Crystal	Space group	Case	Method	Remark	Electron work function [eV]	experimental value
Fe2NiGa(100) surface	I4/mmm, No. 139	6.9 Å thick layer	DFT-LDA	-	4.50	-
YbAu2Si2	-	slab cut parallel to the (100) plane, ca. 11 Å thick, outermost gold exchanged for nickel	DFT (PBEsol)	-	4.15	-
MnSn	P6/mmm	(10-10) surface, 7.7 Å film	r2SCAN meta-GGA	-	4.35	-
TiPt3(100) surface	I4/mmm, No. 139	9.7 Å thick layer	DFT (PBEsol)	-	4.82	TiPt3 (Pm-3m): work function = 5.02 eV (single crystal, (111) face, ultraviolet photoelectron spectroscopy)
SrNiCuSi(11-20) surface	R3m, No. 160	10.1 Å thick layer	r2SCAN meta-GGA	-	3.30	-
Ni2AuSn2Sb2	R-3m	(10-11) surface, 7.3 Å film	SG4	-	4.18	-
Mg5Bi	R32	(10-10) surface, 4.8 Å film	r2SCAN meta-GGA	-	3.58	-
Pd3Se2(100) surface	Cmcm, No. 63	7.1 Å thick layer	r²SCAN+SOC	-	5.01	-
In2Te3	-	tin substitutional on indium (site 1 of 2) in a sheet, sublattice concentration 1/14	DFT (PBEsol)	-	5.00	-
Co2Ag(10-10) surface	P-3m1, No. 164	6.8 Å thick layer	HSE06 hybrid DFT	doubtful: the cells may be in different spin or electronic states, so their differences needn't come from the stated change	4.36	-
NiSe2	-	bromine substitutional on selenium in a sheet, 3.12% Br-doped	DFT (PBEsol)	-	4.91	-
TiF	R-3m, No. 166	2D sheet, 2 layers thick	r2SCAN meta-GGA	-	4.09	-